r2SCAN+rVV10 run on MnGe2Se4 (space group C2/m), (40-1) surface finished: surface energy σ = 0.25 J/m2
r2SCAN meta-GGA run on C2Ti2V (01-18) (space group R-3m, #166) finished: surface energy σ = 1.98 J/m2
r2SCAN meta-GGA run on Mg8PrZn4 (100) (space group I4/mmm, #139) (remark: on the PrMg4 side of (100), next to Mg and Pr) finished: H2 dissociated-state energy with the fragments next to each other (r2SCAN meta-GGA) = -1.14 eV
r2SCAN meta-GGA run on Au2BaPd3 (space group P6/mmm, #191) (remark: −0.77 eV and −0.47 eV on other faces) finished: r²SCAN adsorption energy of H = -0.75 eV
RPBE run on BaCu6P2 (space group P4/mmm), (001) surface finished: E_ad of H using RPBE = 0.384 eV
r2SCAN meta-GGA run on Gd3LaO36Ta12 (110) (space group Cm, #8) (remark: may be polar) finished: surface energy σ = 1.62 J/m2
r2SCAN meta-GGA run on Cu3IrMg2 (02-21) (space group R-3m, #166) finished: surface energy σ = 1.58 J/m2
r2SCAN meta-GGA run on GaGeTi (111) (space group Cmcm, #63) finished: electron work function = 4.21 eV
r2SCAN meta-GGA run on Sr2(O2)F2 (space group C2/m) finished: electronic contribution to the dielectric constant from r2SCAN = 2.55
an optimally tuned hybrid with spin-orbit coupling run on chalcopyrite copper gallium telluride finished: calculated band gap E_g = 1.17 eV; vs measured: band gap 1.2 eV
r2SCAN meta-GGA run on FeRh4Si2 (0001) (space group R-3m, #166) finished: surface energy σ = 1.85 J/m2
r2SCAN meta-GGA run on CrGeO4 (space group I41md) finished: magnetic moment = 0.33 μB/atom
HSE06 hybrid DFT run on Ga2SSi (space group I-42d, #122) finished: calculated minimum direct band gap = 2.18 eV, calculated band gap with SOC = 2.07 eV, density ρ = 3.82 g/cc, energy relative to competing phases = 60 meV/atom
r2SCAN+rVV10 run on Au8Br7CoCs8I16 (space group P1, #1) finished: density ρ = 5.70 g/cc, energy relative to competing phases = 75 meV/atom, cohesive energy E_c = 2.71 eV atom⁻¹
r2SCAN meta-GGA run on Bi3CuZr5 (0001) (space group P6_3/mcm, #193) finished: electron work function = 3.33 eV
r2SCAN meta-GGA run on Cr3Si3V2 (space group Ibam, #72) finished: max. atomic moment = 2.25 μB, net magnetization = 0.00 T, absolute DOS spin polarization at E_F = 0.00 %, energy by which FM order is favored over the best competing order = -52 meV per magnetic atom
r2SCAN meta-GGA run on FePtSb4 (21-1) (space group P2_1/c, #14) finished: electron work function = 4.61 eV
HSE06 hybrid DFT run on AgGeInSe4 (space group I-4, #82) finished: calculated minimum direct band gap = 1.87 eV, calculated band gap with SOC = 1.75 eV; vs measured: AgGeInSe4 (tetragonal): band gap 1.58 eV
r2SCAN meta-GGA run on orthorhombic CoGeMn finished: shear modulus = 64 GPa, elastic modulus (E) = 169 GPa
r2SCAN meta-GGA run on NaIrGe (space group Pnma) finished: ΔH_f = -0.32 eV atom⁻¹
r2SCAN+U run on As2CuO6 (space group C2/m, #12) finished: bulk modulus K = 163 GPa
r2SCAN meta-GGA run on Ga4O8Ti (space group C2/m, #12) finished: calculated band gap E_g = 2.99 eV
r2SCAN meta-GGA run on La7O48RhSb8Ti8 (0001) (space group P312, #149) finished: surface energy σ = 1.17 J/m2
r2SCAN meta-GGA run on Co4FeGa2V (space group R-3m, #166) (remark: the magnetic order is undecided) finished: magnetic moment = 0.00 μB/atom